Simulation summary

| Formula | Space group | System | experimental value | Theory | Remark | Result |
|---|---|---|---|---|---|---|
| In2Se5 | Cc | -3% uniaxial strain along [100] | - | HLE16 | - | calculated lowest direct bandgap 1.796 eV |
| intermetallic K3AuSn4 | Pmmn | - | - | GGA-PBEsol | - | calculated lowest direct bandgap 0.476 eV |
| Li3N | P6/mmm | - | - | DFT-LDA | - | calculated lowest direct bandgap 1.499 eV |
| K2AgF3 (potassium silver fluoride) | P-3m1 | - | - | HSE | - | calculated lowest direct bandgap 4.107 eV |
| ordered Ta1.5Nb0.5O5 | Cm | biaxially strained by +0.8% in the (001) plane | - | r²SCAN | - | calculated lowest direct bandgap 2.292 eV |
| SnGe4S3Te2 | R3m | - | - | DFT-LDA | doubtful: it relaxed to a cell whose proportions differ from the given one's by over 8% | calculated lowest direct bandgap 0.253 eV |
| LaMoN3 | P21/m | -2% biaxial strain in the (001) plane | - | GAM | - | calculated lowest direct bandgap 1.369 eV |
| Ag2CdSiS4 | I-42m | - | Ag2CdSiS4 (Pmn21): band gap 2.56 eV (powder, diffuse reflectance) | DFT-LDA | - | calculated lowest direct bandgap 0.912 eV |
| Cu2HfSSe2 | C2/m | - | - | WC | - | calculated lowest direct bandgap 0.634 eV |
| MoCl6 (molybdenum chloride) | P-31m | - | - | HSE06+D3 | - | calculated lowest direct bandgap 2.105 eV; hole eff. mass (directional harmonic avg.) 2.381 m₀ |
| HfOI2 | R3m | - | - | PBE0 | - | calculated lowest direct bandgap 2.525 eV; median of the energy distribution of optical transitions 6.814 eV |
| CO2 (carbon dioxide) | Pbcn | at 2 gigapascals | - | r2SCAN+D3(BJ) | - | calculated lowest direct bandgap 7.423 eV |
| Ba3HfMn2O9 (barium hafnium manganese oxide) | P3m1 | - | - | rSCAN | - | calculated lowest direct bandgap 1.803 eV |
| HfSe3 (hafnium triselenide) | P2_1/m | - | - | HSE06+D3 | - | calculated lowest direct bandgap 1.373 eV |
| HgGaBr4 (mercury gallium bromide) | P-1 | - | - | evGW0@PBEsol | - | calculated lowest direct bandgap 4.468 eV |
| ScCuSSe | C2/m | - | - | OFR2 | - | calculated lowest direct bandgap 1.001 eV |
| Cd2HgSe3 (cadmium mercury selenide) | Imm2 | - | - | GW (G0W0 from HSE06) | - | calculated lowest direct bandgap 1.048 eV |
| YAuOS | Cmme | - | - | TASK | - | calculated lowest direct bandgap 1.273 eV |
| SbS2 | C2/m | -1.5% biaxial strain in the (001) plane | - | rev-vdW-DF2 | - | calculated lowest direct bandgap 1.289 eV |
| Ruddlesden-Popper barium orthostannate | I4/mmm | [110] axis strained uniaxially by +2% | - | HSE | - | calculated lowest direct bandgap 4.696 eV; median of the energy distribution of optical transitions 10.43 eV; strain-induced change in total energy 2.870 meV/atom; uniaxial stress (tension positive) 3.054 GPa |
| C6H18I2N2Pd | C2/m | - | - | GGA-PBEsol | - | calculated lowest direct bandgap 1.553 eV |
| chalcopyrite copper aluminum telluride | - | biaxially strained by +3% in the (001) plane | unstrained CuAlTe2 (I-42d): band gap 2.06 eV | B3LYP | - | calculated lowest direct bandgap 2.340 eV |
| NaSrRhF6 | P312 | +1.6% biaxial strain in the (0001) plane | - | TASK | - | calculated lowest direct bandgap 2.833 eV |
| MgHgBe2Te4 (magnesium mercury beryllium telluride) | R3m | - | - | PBE0 | - | calculated lowest direct bandgap 2.328 eV |
| WSe2 | P-6m2 | +3% biaxial strain in the (0001) plane, other dimensions held | unstrained WSe2 (2H, P63/mmc): smallest direct gap 1.73 eV | r2SCAN+rVV10 | - | calculated lowest direct bandgap 1.298 eV |
| Sr2Ca2Bi2Se | I4/mmm | - | - | OFR2 | - | calculated lowest direct bandgap 0.677 eV |
| Cs2Te5 (cesium telluride) | C2/m | - | - | r²SCAN | - | calculated lowest direct bandgap 0.952 eV |
| ordered W0.5Mo0.5O3 | - | isolated sheet, strained -1% along both in-plane axes | - | PBE0@PBE | - | calculated lowest direct bandgap 4.386 eV |
| Pb3Zn2S2Te3 | Imm2 | - | - | HISS | - | calculated lowest direct bandgap 1.137 eV |
| KBrI6 | R-3m | - | - | HSE | - | calculated lowest direct bandgap 2.144 eV; hole eff. mass (directional harmonic avg.) 1.661 m₀ |
| ScBr2I | C2/m | - | - | HSE06+D3 | - | calculated lowest direct bandgap 3.861 eV; Hill-averaged shear modulus GH 5.58 GPa; E_VRH 14.35 GPa; νH 0.285 |
| Zn2MoO4 (zinc molybdenum oxide) | C2/c | - | - | r²SCAN | - | calculated lowest direct bandgap 0.792 eV |